{"compound": "cubic IrMo6Ge(211) surface", "space_group": "Pm-3", "method": "DFT-r2SCAN", "specific surface energy [J/m2]": 2.83}
{"compound": "CsGa11Sb12", "space_group": "C2", "method": "r²SCAN with spin-orbit coupling", "spin splitting at the top of the valence band with the r2SCAN meta-GGA [meV]": 12, "coefficient of the k-linear term in the valence-band-edge spin splitting calculated with r2SCAN [eV Å]": 0.57, "Rashba contribution to the spin texture at the valence band edge (r2SCAN) [%]": 0.00, "spin splitting at the bottom of the conduction band with the r2SCAN meta-GGA [meV]": 19, "valley splitting energy at the top of the valence band with the r2SCAN meta-GGA [meV]": 0.000}
{"compound": "trigonal Cu2SrBaAs2(0001) surface", "space_group": "P-3m1", "method": "DFT-r2SCAN", "specific surface energy [J/m2]": 0.91}
{"compound": "2H-WS2", "system": "temperature: 300", "method": "r²SCAN+rVV10", "κL along the highest-κ direction at 300 K (r2SCAN, BTE) [W/mK]": 197.85, "isotopically pure average lattice thermal conductivity at 300 K (r2SCAN, BTE) [W/mK]": 176.02, "four-phonon scattering rate of heat-carrying phonons normalized to their total rate at 300 K (Boltzmann equation, r2SCAN functional) [%]": 5.0, "mean free path above which phonons carry half of the heat at 300 K (Boltzmann transport, r²SCAN) [nm]": 354.4, "κ_lat along the a axis at 300 K from the phonon Boltzmann equation in r2SCAN [W/mK]": 197.85, "r2SCAN lattice thermal conductivity κL in the b direction at 300 K from the phonon Boltzmann equation [W/mK]": 197.85, "measured": "thermal conductivity = 124 W/(m K) (in the basal plane, 295 K)"}